With optB88-vdW, we obtain for Ni<sub>3</sub>PtGe<sub>2</sub>Si<sub>2</sub> (space group Pm, #6) a ΔH<sub>f</sub> of -0.36 eV per atom. With optB88-vdW, we obtain for ordered Hf<sub>0.75</sub>Zr<sub>0.25</sub>N (space group Pm-3m, #221) (remark: doubtful: it includes the strain energy of another functional's geometry) a ΔH<sub>f</sub> of -2.15 eV per atom. With MACE-MPA-0 (machine-learned potential), we obtain for Ba2SrZrSn2O9 (space group P3m1) a ΔH<sub>f</sub> of -2.69 eV per atom. With SevenNet-0 (machine-learned potential), we obtain for ordered Ba<sub>0.75</sub>Ca<sub>0.25</sub>TiO<sub>3</sub> (space group Im-3m, #229) a ΔH<sub>f</sub> of -3.12 eV per atom. With SevenNet-0+D3(BJ) (machine-learned potential), we obtain for Na<sub>2</sub>H<sub>8</sub>AsPO<sub>10</sub> (space group Pm, #6) a ΔH<sub>f</sub> of -1.51 eV per atom. With r²SCAN, we obtain for ordered Zr<sub>0.5</sub>Ti<sub>0.5</sub>C (space group P4/mmm, #123) (remark: doubtful: it includes the strain energy of another functional's geometry) a ΔH<sub>f</sub> of -0.96 eV per atom. Calculations on Ti<sub>2</sub>HgSn (space group Pmmm, #47) with LDA (remark: doubtful: it includes the strain energy of another functional's geometry) yield a ΔH<sub>f</sub> of -0.26 eV per atom. Calculations on 1T-PtSe2 (space group P-3m1) with SevenNet-0 (machine-learned potential) (remark: doubtful: it includes the strain energy of another functional's geometry) yield a ΔH<sub>f</sub> of -0.36 eV per atom. Calculations on NbSe<sub>2</sub> (space group P6<sub>3</sub>/mmc, #194) with PET-OMAD-S (machine-learned potential) (remark: doubtful: it includes the strain energy of another functional's geometry) yield a ΔH<sub>f</sub> of -0.89 eV per atom. With PW91, we obtain for Hg2ZnSeTe2 (space group I-4m2) (remark: doubtful: it includes the strain energy of another functional's geometry) a ΔH<sub>f</sub> of -0.29 eV per atom. With BLYP+D3, we obtain for GaAl4P5 (space group I-4m2) (remark: doubtful: it includes the strain energy of another functional's geometry) a ΔH<sub>f</sub> of -0.83 eV per atom. Calculations on NbVMoO8 (space group Cm) with vdW-DF-cx yield a ΔH<sub>f</sub> of -2.38 eV per atom. Calculations on PdAu (space group P-6m2, #187) with optB88-vdW (remark: doubtful: it includes the strain energy of another functional's geometry) yield a ΔH<sub>f</sub> of -0.03 eV per atom. Calculations on ordered Hf<sub>0.5</sub>Zr<sub>0.5</sub>GeS (space group P4mm, #99) with WC (remark: doubtful: it includes the strain energy of another functional's geometry) yield a ΔH<sub>f</sub> of -1.30 eV per atom. With optB86b-vdW, we obtain for ordered Zr<sub>0.5</sub>Ti<sub>0.5</sub>Se<sub>1.5</sub>Te<sub>0.5</sub> (space group Pm, #6) (remark: doubtful: it includes the strain energy of another functional's geometry) a ΔH<sub>f</sub> of -1.12 eV per atom. Calculations on WSiC2 (space group R3m) with GGA-PBEsol (remark: doubtful: it includes the strain energy of another functional's geometry) yield a ΔH<sub>f</sub> of 0.29 eV per atom. Calculations on ordered Sn<sub>0.1</sub>Ge<sub>0.1</sub>Si<sub>0.8</sub>C (space group Pm, #6) with PET-MAD-S 1.6 (machine-learned potential) yield a ΔH<sub>f</sub> of -0.10 eV per atom. Calculations on In<sub>6</sub>SbAs<sub>2</sub>P<sub>3</sub> (space group P31m, #157) with r²SCAN+D3(BJ) yield a ΔH<sub>f</sub> of -0.31 eV per atom. With r²SCAN+rVV10, we obtain for Nb2WMoS8 (space group Pmm2) (remark: doubtful: it includes the strain energy of another functional's geometry) a ΔH<sub>f</sub> of -1.11 eV per atom. Calculations on Sn2Ge5Si (space group P3m1) with rSCAN (remark: doubtful: it includes the strain energy of another functional's geometry) yield a ΔH<sub>f</sub> of 0.08 eV per atom. Calculations on Al<sub>4</sub>Sb<sub>3</sub>Bi (space group Pmm2, #25) with GGA-PBEsol yield a ΔH<sub>f</sub> of -0.05 eV per atom. With GGA-PBEsol, we obtain for TaCo2Cu (space group P3m1) a ΔH<sub>f</sub> of 0.26 eV per atom. Calculations on ilmenite-type LiTaO<sub>3</sub> (space group R-3, #148) with GGA-PBEsol yield a ΔH<sub>f</sub> of -2.83 eV per atom. In experiments on LiTaO3 (rhombohedral, R3c), the formation enthalpy is -1416 kJ/mol, or -2.935 eV/atom (powder, 298 K, oxide melt solution calorimetry with thermochemical cycle). With PBE+D3(BJ), we obtain for a two-dimensional crystal of WSSe (space group Cm, #8) (1L nanosheet) a ΔH<sub>f</sub> of -0.64 eV per atom.